formula & space group & case & theory & result & measured \\
\hline
ordered AlP$_{0.5}$Sb$_{0.5}$ & Pmc2$_{1}$ & - & CAM-B3LYP & calculated smallest direct gap 4.150 eV & - \\
Pb3S2Se & I4/mmm & at 2 GPa & DFT-HSE06 & calculated smallest direct gap 0.676 eV & - \\
copper lead oxide Cu$_{2}$PbO$_{2}$ & C2/c & - & SG4 & calculated smallest direct gap 0.683 eV & band gap 1.7 eV (powder, optical measurement) \\
KCaBiI6 & P312 & - & r2SCAN+SOC & calculated smallest direct gap 2.063 eV & - \\
Ag$_{2}$Ga$_{2}$SSe$_{3}$ & C2 & -0.8% biaxial strain in the (001) plane & DFT-HSE06 & calculated smallest direct gap 1.612 eV; energy relative to the unstrained cell 0.771 meV/atom; mean in-plane stress, positive in tension -0.634 GPa & - \\
Zr$_{2}$SiGeO$_{8}$ & I-4m2 & +2% biaxial strain in the (110) plane & r2SCANh & calculated smallest direct gap 6.265 eV & - \\
gallium orthoniobate & I-4 & +2% uniaxial strain along [110] & DFT (LDA) & calculated smallest direct gap 4.910 eV & - \\
potassium beryllium nitride KBeN & Cmce & - & MGGAC & calculated smallest direct gap 2.341 eV & - \\